Simulation summary

## GaAlNaLiS4 (space group I-4)
PBE0 results
theoretical band-gap energy: 5.1 eV

## TiHf2S6 (space group P-3m1), +2% biaxial strain parallel to (0001), zero out-of-plane strain
DD-RSH-CAM results
theoretical band-gap energy: 1.7 eV

## Nb2B3 (space group Imm2), in the W2B3 lattice
PBEsol results
theoretical band-gap energy: 0.0 eV

## ZrHgCu2Se2Te2 (space group Fmm2), biaxially strained by +2% in the (100) plane
HSE06 results
theoretical band-gap energy: 1.0 eV

## Al2S2Te (space group I41md), in the Ga2S2Te lattice
r²SCAN0 results
theoretical band-gap energy: 4.5 eV

## BeCaSi2As4 (space group I-4)
PBEsol results
theoretical band-gap energy: 0.8 eV

## CuYOS (space group P4/nmm)
CAM-B3LYP results
theoretical band-gap energy: 6.0 eV

## CsRbLi2Te2 (space group P4mm)
HSE06 results
theoretical band-gap energy: 3.0 eV

## monoclinic CaGe2O5, biaxially strained by +1% in the (001) plane
LDA results
theoretical band-gap energy: 2.6 eV

## ScCuS2 (space group I-42d), strained +2.25% in shear between [001] and [110]
AM05+U results
theoretical band-gap energy: 1.6 eV
observed: unstrained ScCuS2 (P3m1): band gap 2.05 eV (powder, diffuse reflection spectroscopy)

## NiPtGeSi (space group Pmn21)
WC results
theoretical band-gap energy: 0.0 eV

## TiZr2C (space group P-6m2)
optB88-vdW results
theoretical band-gap energy: 0.0 eV

## Ni2Nb (space group Immm), in the NbPt2 lattice
MS-PBEl results
theoretical band-gap energy: 0.0 eV

## In6ZrMg (space group P4/mmm)
HSE06 results
theoretical band-gap energy: 0.0 eV

## tin(IV) oxide (space group Ima2)
N12 results
theoretical band-gap energy: 2.5 eV
observed: SnO2 (P42/mnm): band gap 3.59 eV

## AuNb7 (space group P4/mmm)
SG4 results
theoretical band-gap energy: 0.0 eV

## Cd3Mg3Se2Te4 (space group P3m1), biaxially strained by +0.5% in the (0001) plane
LDA results
remark: doubtful: the cell may not be fully relaxed
theoretical band-gap energy: 0.8 eV

## Fr3AtI2Br3Cl3 (space group Cm)
HSEsol results
theoretical band-gap energy: 2.9 eV

## HfNa2Cs2Te4 (space group C222)
GW (G0W0@r²SCAN) results
theoretical band-gap energy: 3.7 eV

## AcSCl (space group F-43m), -1% biaxial strain in the (111) plane
r²SCAN results
theoretical band-gap energy: 4.1 eV

## TiPdGe (space group F-43m), -0.75% biaxial strain in the (110) plane
HSE06 results
theoretical band-gap energy: 1.0 eV

## AuPdCa2 (space group Fm-3m)
HSE06 results
theoretical band-gap energy: 0.0 eV

## TaZr3N (space group Pm-3m)
HISS+SOC results
theoretical band-gap energy: 0.0 eV

## SnInMg2Sr (space group I4mm), strained +3.6% in shear between [110] and [001]
HSE06 results
theoretical band-gap energy: 0.0 eV

## half-Heusler PtScSb
rev-vdW-DF2 results
theoretical band-gap energy: 0.7 eV

## Al2MgSe4 (space group P-42m)
rSCAN results
theoretical band-gap energy: 2.6 eV

## Ga3P2As (space group P3m1)
r²SCAN0 results
theoretical band-gap energy: 3.0 eV

## KTlO2 (space group P-3m1)
MGGAC results
theoretical band-gap energy: 1.7 eV

## CsClF6 (space group R-3), biaxially strained by -1.6% in the (0001) plane
DD-RSH-CAM+SOC results
theoretical band-gap energy: 7.0 eV

## Ag3NO3S (space group R3c)
PBE0+SOC results
theoretical band-gap energy: 3.6 eV

## In2ZnLaAl (space group I4mm)
HSE06 results
theoretical band-gap energy: 0.0 eV

## YAP (yttrium monoaluminate), under uniaxial strain of +1.2% in the [100] direction
r²SCAN+D3(BJ) results
theoretical band-gap energy: 6.3 eV